First-principles data

crystal & space group & system & theory & remark & result & measured \\
\hline
MgCl2 & - & sheet & evGW0@r2SCAN & doubtful & calculated lowest direct bandgap 10.30 eV & - \\
Pb$_3$CdS$_2$Se$_2$ & R3m, No. 160 & -2.25% biaxial strain in the (11-20) plane, other dimensions held & HSE12s & - & calculated lowest direct bandgap 0.842 eV & - \\
Ba$_2$HfO$_4$ & I4/mmm, No. 139 & at 15 GPa & DFT-r2SCAN & doubtful: two programs disagree under PBEsol & calculated lowest direct bandgap 4.014 eV & - \\
Cs$_3$RbOI$_2$ & Immm, No. 71 & -1% biaxial strain in the (001) plane & DFT-HSE06 & - & calculated lowest direct bandgap 1.948 eV; ΔE vs. the undeformed cell 0.712 meV per atom; direction-averaged in-plane stress σ$_{ip}$ (positive for tension) -0.234 GPa & - \\
InAlPAs & P3m1, No. 156 & - & SCAN & - & calculated lowest direct bandgap 1.252 eV & - \\
Y$_3$ScO$_6$ & R3, No. 146 & -0.8% uniaxial strain along [0001] & DFT (LDA) & - & calculated lowest direct bandgap 4.498 eV & - \\
SiC & P3m1 & -1% biaxial strain in the (11-20) plane & r2SCAN50 & - & calculated lowest direct bandgap 6.609 eV & unstrained SiC (3C, F-43m): smallest direct gap 6.0 eV (298 K) \\
RbNa2Bi & Pmmn & - & DFT-HSE06 & - & calculated lowest direct bandgap 0.333 eV & - \\
SnO & Pmn21 & +5.4% shear strain between [001] and [010] & DFT-r2SCAN & - & calculated lowest direct bandgap 2.321 eV & unstrained SnO (P4/nmm): smallest direct gap 2.27 eV \\
C$_6$H$_{18}$N$_8$O$_6$S$_2$ & P$\bar{1}$, No. 2 & -3.6% biaxial strain in the (001) plane, other dimensions held & r2SCAN+D3(BJ) & - & calculated lowest direct bandgap 3.151 eV & - \\
CSi$_5$ & R32, No. 155 & - & DFT-HSE06 & - & calculated lowest direct bandgap 1.512 eV & - \\
MoO$_3$-II & - & -0.5% biaxial strain in the (001) plane & M06 & - & calculated lowest direct bandgap 4.994 eV; median optical transition energy 8.219 eV & MoO3 (orthorhombic alpha-MoO3, Pnma): smallest direct gap 3.2 eV (nanostructure, diffuse reflectance spectroscopy) \\
AlGaN$_2$ & P$\bar{3}$m1, No. 164 & - & DFT (LDA) & - & calculated lowest direct bandgap 2.065 eV & - \\
trigonal GeSb$_4$Te$_7$ & - & +2.25% shear strain between [11-20] and [1-100] & DFT-HSE06 & - & calculated lowest direct bandgap 0.468 eV & - \\
C26H18N4Ni & Cmc21 & - & TM & - & calculated lowest direct bandgap 1.412 eV & - \\
C$_6$H$_4$F$_4$I$_2$N$_2$ & P$\bar{1}$, No. 2 & - & DD-r2SCANH & - & calculated lowest direct bandgap 6.463 eV & - \\
Pb$_6$Cd$_4$Se$_4$TeS$_5$ & Pm, No. 6 & -4.5% uniaxial strain along [100], other dimensions held & OFR2 & - & calculated lowest direct bandgap 0.355 eV & - \\
Li2Ga2Se3Te & C2 & - & vdW-DF3-opt2 & - & calculated lowest direct bandgap 1.897 eV & - \\
Cu$_2$ZnGa$_2$S$_5$ & Cm, No. 8 & - & DFT-PBEsol & - & calculated lowest direct bandgap 0.489 eV & - \\
Cu$_2$GeSSe$_2$ & Cmc2$_1$, No. 36 & - & sX-LDA & - & calculated lowest direct bandgap 1.082 eV; median optical transition energy 4.259 eV & - \\
KO3Br & P21/m & on the lattice of KO3Cl & DFT-HSE06 & - & calculated lowest direct bandgap 5.748 eV & - \\
NaCl-type GaN & - & +1.5% biaxial strain in the (110) plane, other dimensions held & DFT-HSE06 & - & calculated lowest direct bandgap 3.728 eV; ΔE vs. the undeformed cell 7.967 meV per atom; direction-averaged in-plane stress σ$_{ip}$ (positive for tension) 8.868 GPa & unstrained GaN (wurtzite, P63mc): band gap 3.4 eV (at Γ) \\
stannite-type Cu$_2$ZnSiTe$_4$ & - & - & DFT (LDA) & - & calculated lowest direct bandgap 0.242 eV & band gap 1.47 eV (stannite, 300 K, direct) \\
Sr4Te3S & Pm-3m & +2% uniaxial strain along [001], other dimensions held & PBE0 & - & calculated lowest direct bandgap 3.505 eV & - \\